Calculated properties

EAM (force field) predicts that NiAuAg₂ [R3m, rhombohedral] has an elastic stiffness c44 of 30.21 GPa, a highest phonon frequency at q = 0 for the cell used in the calculation of 210.3 cm-1, a Hill-averaged Poisson ratio of 0.367, a polycrystalline longitudinal elastic wave velocity vl of 3.683 km s⁻¹, a vt (polycrystal) of 1.690 km s⁻¹ and a Debye temperature ΘD from the average sound velocity of 226.1 K. SOGGA predicts that BaCuSb [P63/mmc] has an elastic stiffness c44 of 32.64 GPa, a Hill-averaged Poisson ratio of 0.243, a polycrystalline longitudinal elastic wave velocity vl of 3.845 km s⁻¹, a vt (polycrystal) of 2.241 km s⁻¹ and a Debye temperature ΘD from the average sound velocity of 244.7 K. Stillinger-Weber (force field) gives ordered HgSe₀.₂₅Te₀.₇₅ [P3m1, trigonal] an elastic stiffness c44 of 13.72 GPa, a highest phonon frequency at q = 0 for the cell used in the calculation of 202.3 cm-1, a Hill-averaged Poisson ratio of 0.346, a polycrystalline longitudinal elastic wave velocity vl of 2.820 km s⁻¹, a vt (polycrystal) of 1.369 km s⁻¹ and a Debye temperature ΘD from the average sound velocity of 143.8 K. PBEsol predicts that NiO [P4₂/mmc, tetragonal] has an elastic stiffness c44 of 43.12 GPa, a Hill-averaged Poisson ratio of 0.376, a polycrystalline longitudinal elastic wave velocity vl of 6.663 km s⁻¹, a vt (polycrystal) of 2.971 km s⁻¹ and a Debye temperature ΘD from the average sound velocity of 470.0 K. In experiments on NiO (Fm-3m), the longitudinal speed of sound is 6.6 km/s (293 K) and the transverse speed of sound is 3.68 km/s (293 K). In experiments on NiO (NaCl structure, Fm-3m), the Debye temperature is 578 K (from elastic constants, from measured elastic constants). In experiments on NiO (R-3m), the Poisson's ratio is 0.28 (single crystal, 298 K, Voigt-Reuss-Hill average of measured pseudocubic elastic constants). SevenNet-0 (machine-learned potential) gives CaRu₂Ni₃ [P6/mmm, hexagonal] an elastic stiffness c44 of 52.80 GPa, a highest phonon frequency at q = 0 for the cell used in the calculation of 322.9 cm-1, a Hill-averaged Poisson ratio of 0.347, a polycrystalline longitudinal elastic wave velocity vl of 4.955 km s⁻¹, a vt (polycrystal) of 2.400 km s⁻¹ and a Debye temperature ΘD from the average sound velocity of 326.5 K. PET-OMat-S (machine-learned potential) predicts that CuGeAsTe [R3m, rhombohedral] has an elastic stiffness c44 of 20.51 GPa, a Hill-averaged Poisson ratio of 0.363, a polycrystalline longitudinal elastic wave velocity vl of 3.752 km s⁻¹, a vt (polycrystal) of 1.739 km s⁻¹ and a Debye temperature ΘD from the average sound velocity of 198.4 K. r2SCAN predicts that A-type Y2O3 [P-3m1] has an elastic stiffness c44 of 88.35 GPa, a Hill-averaged Poisson ratio of 0.346, a polycrystalline longitudinal elastic wave velocity vl of 6.337 km s⁻¹, a vt (polycrystal) of 3.072 km s⁻¹ and a Debye temperature ΘD from the average sound velocity of 431.3 K. When Y2O3 (Ia-3) is measured, the Poisson's ratio is 0.296 (ceramic, dynamic elastic sphere resonance), the longitudinal speed of sound is 6.931 km/s (polycrystal, 99.7% dense, ultrasonic), the transverse speed of sound is 3.67 km/s (polycrystal, 99.99% dense, ultrasonic pulse-echo) and the Debye temperature is 451 K. SevenNet-l3i5 (machine-learned potential) gives Na₂NiCuAs₂ [P6̄m2, hexagonal] an elastic stiffness c44 of 10.09 GPa, a Hill-averaged Poisson ratio of 0.363, a polycrystalline longitudinal elastic wave velocity vl of 3.779 km s⁻¹, a vt (polycrystal) of 1.752 km s⁻¹ and a Debye temperature ΘD from the average sound velocity of 216.8 K. SevenNet-l3i5 (machine-learned potential) predicts that AgLaPd₂Al₂ [P3̄m1, trigonal] has an elastic stiffness c44 of 17.34 GPa, a highest phonon frequency at q = 0 for the cell used in the calculation of 262.8 cm-1, a Hill-averaged Poisson ratio of 0.392, a polycrystalline longitudinal elastic wave velocity vl of 4.199 km s⁻¹, a vt (polycrystal) of 1.771 km s⁻¹ and a Debye temperature ΘD from the average sound velocity of 220.7 K. SOGGA gives BaAgSb [P6₃/mmc, hexagonal] an elastic stiffness c44 of 28.79 GPa, a Hill-averaged Poisson ratio of 0.237, a polycrystalline longitudinal elastic wave velocity vl of 3.565 km s⁻¹, a vt (polycrystal) of 2.092 km s⁻¹ and a Debye temperature ΘD from the average sound velocity of 222.6 K. PET-MAD-S 1.6 (machine-learned potential) gives NaPoS₂ [I4₁/amd, tetragonal] an elastic stiffness c44 of 14.54 GPa, a highest phonon frequency at q = 0 for the cell used in the calculation of 266.4 cm-1, a Hill-averaged Poisson ratio of 0.295, a polycrystalline longitudinal elastic wave velocity vl of 3.946 km s⁻¹, a vt (polycrystal) of 2.128 km s⁻¹ and a Debye temperature ΘD from the average sound velocity of 245.3 K. MACE-MPA-0 (machine-learned potential) predicts that Nb₂Ni₃ [P4/nmm, tetragonal] has an elastic stiffness c44 of 85.85 GPa, a highest phonon frequency at q = 0 for the cell used in the calculation of 226.5 cm-1 and a Hill-averaged Poisson ratio of 0.336. PBEsol gives AgInSe₂ [R3̄m, rhombohedral] an elastic stiffness c44 of 12.33 GPa, a Hill-averaged Poisson ratio of 0.382, a polycrystalline longitudinal elastic wave velocity vl of 3.698 km s⁻¹, a vt (polycrystal) of 1.616 km s⁻¹ and a Debye temperature ΘD from the average sound velocity of 194.9 K. In experiments on AgInSe2 (I-42d), the transverse speed of sound is 1.51 km/s (by ultrasonic resonance interference, on a polycrystal). In experiments on AgInSe2 (chalcopyrite, I-42d), the Debye temperature is 138 K (single crystal). In experiments on AgInSe2 (tetragonal chalcopyrite, I-42d), the longitudinal speed of sound is 3.296 km/s (ceramic, ultrasonic resonance interference). MACE-MPA-0 (machine-learned potential) predicts that CrCoGa [I4mm] has an elastic stiffness c44 of 76.37 GPa, a highest phonon frequency at q = 0 for the cell used in the calculation of 236.8 cm-1, a Hill-averaged Poisson ratio of 0.288, a polycrystalline longitudinal elastic wave velocity vl of 4.989 km s⁻¹, a vt (polycrystal) of 2.721 km s⁻¹ and a Debye temperature ΘD from the average sound velocity of 395.8 K. PET-OMAD-S (machine-learned potential) predicts that KNaCd2Sb2 [P-3m1] has an elastic stiffness c44 of 11.30 GPa, a Hill-averaged Poisson ratio of 0.263, a polycrystalline longitudinal elastic wave velocity vl of 2.830 km s⁻¹, a vt (polycrystal) of 1.605 km s⁻¹ and a Debye temperature ΘD from the average sound velocity of 172.9 K. PET-OMAD-S (machine-learned potential) predicts that MgAl₂Se₄ [P4̄2m, tetragonal] has an elastic stiffness c44 of 21.66 GPa, a Hill-averaged Poisson ratio of 0.294, a polycrystalline longitudinal elastic wave velocity vl of 4.183 km s⁻¹, a vt (polycrystal) of 2.257 km s⁻¹ and a Debye temperature ΘD from the average sound velocity of 257.4 K. MACE-MPA-0 (machine-learned potential) predicts that CaGeN [P4/nmm, tetragonal] has an elastic stiffness c44 of 27.90 GPa, a Hill-averaged Poisson ratio of 0.276, a polycrystalline longitudinal elastic wave velocity vl of 5.570 km s⁻¹, a vt (polycrystal) of 3.100 km s⁻¹ and a Debye temperature ΘD from the average sound velocity of 407.8 K. SevenNet-0 (machine-learned potential) predicts that SrCu3Si [P4/nmm] has an elastic stiffness c44 of 35.06 GPa, a highest phonon frequency at q = 0 for the cell used in the calculation of 320.2 cm-1, a Hill-averaged Poisson ratio of 0.325, a polycrystalline longitudinal elastic wave velocity vl of 4.429 km s⁻¹, a vt (polycrystal) of 2.256 km s⁻¹ and a Debye temperature ΘD from the average sound velocity of 289.0 K. PET-OMat-S (machine-learned potential) gives Cr₂Ga [I4/mmm, tetragonal] an elastic stiffness c44 of 93.97 GPa, a highest phonon frequency at q = 0 for the cell used in the calculation of 305.1 cm-1, a Hill-averaged Poisson ratio of 0.230, a polycrystalline longitudinal elastic wave velocity vl of 5.685 km s⁻¹, a vt (polycrystal) of 3.365 km s⁻¹ and a Debye temperature ΘD from the average sound velocity of 476.9 K. PET-OMat-S (machine-learned potential) gives HfNiAuSi₂ [I4̄m2, tetragonal] an elastic stiffness c44 of 51.68 GPa, a highest phonon frequency at q = 0 for the cell used in the calculation of 528.6 cm-1, a Hill-averaged Poisson ratio of 0.376, a polycrystalline longitudinal elastic wave velocity vl of 4.466 km s⁻¹, a vt (polycrystal) of 1.993 km s⁻¹ and a Debye temperature ΘD from the average sound velocity of 269.9 K. MACE-MPA-0 (machine-learned potential) predicts that TiCo2Rh [P4/mmm] has an elastic stiffness c44 of 130.2 GPa, a highest phonon frequency at q = 0 for the cell used in the calculation of 241.0 cm-1, a Hill-averaged Poisson ratio of 0.300, a polycrystalline longitudinal elastic wave velocity vl of 5.788 km s⁻¹, a vt (polycrystal) of 3.095 km s⁻¹ and a Debye temperature ΘD from the average sound velocity of 441.5 K. PET-OMat-S (machine-learned potential) gives Fe3AlSiGe [P4/mmm] (1 + 1 superlattice) an elastic stiffness c44 of 91.67 GPa, a Hill-averaged Poisson ratio of 0.280, a polycrystalline longitudinal elastic wave velocity vl of 6.781 km s⁻¹, a vt (polycrystal) of 3.750 km s⁻¹ and a Debye temperature ΘD from the average sound velocity of 553.4 K. PET-OMAD-S (machine-learned potential) gives ZrRu₂Ge₂ [I4/mmm, tetragonal] an elastic stiffness c44 of 43.68 GPa, a highest phonon frequency at q = 0 for the cell used in the calculation of 308.9 cm-1, a Hill-averaged Poisson ratio of 0.367, a polycrystalline longitudinal elastic wave velocity vl of 5.166 km s⁻¹, a vt (polycrystal) of 2.365 km s⁻¹ and a Debye temperature ΘD from the average sound velocity of 313.0 K. MACE-MPA-0 (machine-learned potential) predicts that ordered AgAl₀.₅Ga₀.₅O₂ [R3̄m, rhombohedral] (1:1 superlattice) has an elastic stiffness c44 of 28.80 GPa and a Hill-averaged Poisson ratio of 0.317. PET-OMat-S (machine-learned potential) predicts that NbMnNi₂ [I4/mmm, tetragonal] has an elastic stiffness c44 of 111.0 GPa, a highest phonon frequency at q = 0 for the cell used in the calculation of 240.4 cm-1, a Hill-averaged Poisson ratio of 0.259, a polycrystalline longitudinal elastic wave velocity vl of 5.040 km s⁻¹, a vt (polycrystal) of 2.876 km s⁻¹ and a Debye temperature ΘD from the average sound velocity of 406.2 K. PET-OMat-S (machine-learned potential) predicts that ordered Hf₀.₅Zr₀.₅NiCuAl [P3̄m1, trigonal] (2:2 superlattice) has an elastic stiffness c44 of 60.76 GPa, a Hill-averaged Poisson ratio of 0.296, a polycrystalline longitudinal elastic wave velocity vl of 5.288 km s⁻¹, a vt (polycrystal) of 2.848 km s⁻¹ and a Debye temperature ΘD from the average sound velocity of 384.4 K. PET-OMat-S (machine-learned potential) predicts that Hf₄Fe₃Ir [P4/mmm, tetragonal] has an elastic stiffness c44 of 65.28 GPa, a highest phonon frequency at q = 0 for the cell used in the calculation of 216.9 cm-1, a Hill-averaged Poisson ratio of 0.328, a polycrystalline longitudinal elastic wave velocity vl of 4.306 km s⁻¹, a vt (polycrystal) of 2.178 km s⁻¹ and a Debye temperature ΘD from the average sound velocity of 288.4 K. MACE-MPA-0 (machine-learned potential) gives BaCa₂Mg [P4mm, tetragonal] an elastic stiffness c44 of 15.48 GPa, a Hill-averaged Poisson ratio of 0.272, a polycrystalline longitudinal elastic wave velocity vl of 3.460 km s⁻¹, a vt (polycrystal) of 1.935 km s⁻¹ and a Debye temperature ΘD from the average sound velocity of 184.7 K. r2SCAN gives WZ GaAs an elastic stiffness c44 of 38.19 GPa, a Hill-averaged Poisson ratio of 0.233, a Vickers hardness predicted by an empirical model of 7.069 GPa, a polycrystalline longitudinal elastic wave velocity vl of 5.049 km s⁻¹, a vt (polycrystal) of 2.978 km s⁻¹ and a Debye temperature ΘD from the average sound velocity of 346.7 K. When GaAs (F-43m) is measured, the Poisson's ratio is 0.25, the Knoop hardness is 731 kgf/mm² (298 K), the longitudinal speed of sound is 5.24 km/s and the transverse speed of sound is 3.35 km/s (single crystal, 300 K, piezoelectrically active shear mode). When GaAs (zincblende, F-43m) is measured, the Debye temperature is 344 K (300 K). MACE-MPA-0 (machine-learned potential) predicts that Fe₂MnPt₂Ni [P4mm, tetragonal] (remark: not the ground state) has an elastic stiffness c44 of 113.4 GPa, a highest phonon frequency at q = 0 for the cell used in the calculation of 240.5 cm-1, a Hill-averaged Poisson ratio of 0.304, a polycrystalline longitudinal elastic wave velocity vl of 4.963 km s⁻¹, a vt (polycrystal) of 2.633 km s⁻¹ and a Debye temperature ΘD from the average sound velocity of 367.1 K. r2SCAN predicts that AgGaS₂ [P4̄m2, tetragonal] has an elastic stiffness c44 of 26.06 GPa, a Hill-averaged Poisson ratio of 0.355, a polycrystalline longitudinal elastic wave velocity vl of 4.592 km s⁻¹, a vt (polycrystal) of 2.179 km s⁻¹ and a Debye temperature ΘD from the average sound velocity of 262.7 K. Measurements on AgGaS2 (I-42d) find a Poisson's ratio of 0.37 and a Debye temperature of 255 K (single crystal). PET-OMAD-S (machine-learned potential) predicts that CuCNSe [R3m, rhombohedral] has an elastic stiffness c44 of 7.58 GPa, a highest phonon frequency at q = 0 for the cell used in the calculation of 2162 cm-1, a Hill-averaged Poisson ratio of 0.360, a polycrystalline longitudinal elastic wave velocity vl of 4.204 km s⁻¹, a vt (polycrystal) of 1.968 km s⁻¹ and a Debye temperature ΘD from the average sound velocity of 246.7 K.